formula  symmetry  system  observed  theory  cell volume per atom [Å³ per atom]
monoclinic In3AlS6  Cm  -  -  rVV10  23.3
tetragonal SnGe7C2  I-4m2  -1% biaxial strain in the (100) plane  -  HSE  19.0
L21 MnPd2In  -  +1.5% biaxial strain in the (001) plane  -  GGA-PBEsol  15.7
face-centered cubic Ir  -  -1.5% uniaxial strain along [111]  unstrained Ir (Fm-3m): volume = 14.15 Å³/atom (diffraction)  r²SCAN+D3(BJ)  14.0
cubic GaSb  -  -  -  rev-vdW-DF2  29.4
NaS  P-6m2  -  NaS (R-3m): volume = 26.23 Å³/atom (diffraction)  rSCAN  22.3
monoclinic Rb2TeSOF4  Cm  -  -  r²SCAN  20.2
rhombohedral Sc2GeC  R3m  -  -  LDA  15.8
NaAlO2  P41212  -  -  r²SCAN+D3(BJ)-ATM  12.3
orthorhombic B4P2AsSb  Amm2  at 2.5 GPa  -  r²SCAN  13.4
MgCdZn2SeS3  Cm  -  -  HSE  22.7
AgMgZn4  P-6  -  -  MACE-MPA-0 (machine-learned potential)  16.1
hexagonal YPt2Al3  P6/mmm  -  -  MACE-MPA-0 (machine-learned potential)  17.5
Zr6Ta3IrRh2  Cmmm  -  -  HSEsol  18.5
GeSn4C  Cm  at 4.5 GPa  -  HSE  24.0
monoclinic HfO2  P21/c  -2.4% uniaxial strain along [100]  unstrained HfO2 (P21/c): volume = 11.53 Å³/atom (diffraction)  GGA-PBEsol  11.1
rhombohedral LaSI  R-3m  -  -  PET-OMAD-S+D3(BJ) (machine-learned potential)  31.9
cubic NaKInGaF6  F-43m  -  -  MS1  14.7
orthorhombic Ru2IrAg  Pmmm  -  -  optB88-vdW  15.0
tetragonal BaSr2MgO  P4/mmm  -  -  HSE  31.8
cubic RuPdGa2  Fm-3m  -  -  SCAN  13.7
orthorhombic Sr2PtAl  Amm2  -  -  GGA-PBEsol  28.9
KAcTe2  R-3m  -  -  HISS+SOC  41.6
orthorhombic YbAgRuSi2  F222  -  -  PET-OMat-S (machine-learned potential)  17.0
rhombohedral BaSrTe2O6  R-3  -  -  rMS-RPBEl  20.6
cubic Cu3AsS4  P-43m  -  Cu3AsS4 (Pmn21): volume = 18.27 Å³/atom (diffraction)  r²SCAN+SOC  18.2
BaW2Se6  C2/m  -  -  GGA-PBEsol  27.5
TiAg3  P63/mmc  +2% biaxial strain in the (0001) plane  -  MACE-MPA-0 (machine-learned potential)  18.0
NbMn  Pm-3m  -  -  LAK  15.1
orthorhombic Li5AgCu4  Cmmm  -0.75% uniaxial strain along [100]  -  r²SCAN  13.7
rhombohedral Pb2Sn2SeTe3  R3m  +0.5% biaxial strain in the (0001) plane  -  r²SCAN  32.4
tetragonal Cd3ZnS4  P-4m2  -  -  r²SCAN  23.8